Compound & Symmetry & Method & Shear modulus G [GPa] & Young modulus [GPa] & lab value \\
\hline
LuScGe2 & Pmmn & r2SCAN meta-GGA & 63 & 154 & - \\
trigonal PtGa$_2$V$_2$Te$_7$ & P3m1 & r2SCAN+D4 & 20 & 50 & - \\
HgBe4Te5 & I-4m2 & r2SCAN meta-GGA & 33 & 82 & - \\
1T-MoS2 & P-3m1 & r2SCAN+rVV10 & 38 & 92 & MoS2 (phase not stated): Young's modulus 270 GPa (2D material) \\
K2CuVSe2S2 & C2 & r2SCAN meta-GGA & 11 & 28 & - \\
cubic Ba$_2$BiCdO$_6$ & Fm$\bar{3}$m & r2SCAN+rVV10 & 60 & 154 & - \\
monoclinic GaAlSe$_3$ & Cm & r2SCAN+rVV10 & 23 & 57 & - \\
orthorhombic Hf$_2$Al$_3$ & Fdd2 & r2SCAN meta-GGA & 76 & 188 & - \\
Pb4HfSn3O12 & R3 & r2SCAN+rVV10 & 28 & 70 & - \\
rock-salt magnesium oxide & - & r2SCAN+rVV10 & 138 & 326 & shear modulus 130.3 GPa (cubic), Young's modulus 310 GPa (at room temperature, on a single crystal) \\
trigonal MgZn$_2$P$_2$ & P$\bar{3}$m1 & r2SCAN meta-GGA & 44 & 111 & - \\
orthorhombic Sc$_2$Au$_3$Sb$_3$ & Imm2 & r2SCAN meta-GGA & 33 & 88 & - \\
rhombohedral LiCrGe$_2$O$_6$ & R$\bar{3}$ & r2SCAN+U & 49 & 123 & - \\
rhombohedral NdScTe$_2$ & R$\bar{3}$m & r2SCAN meta-GGA & 28 & 72 & - \\
NiP & Pbca & r2SCAN meta-GGA & 79 & 205 & - \\
cubic Lu$_2$HgS$_4$ & Fd$\bar{3}$m & r2SCAN meta-GGA & 25 & 67 & - \\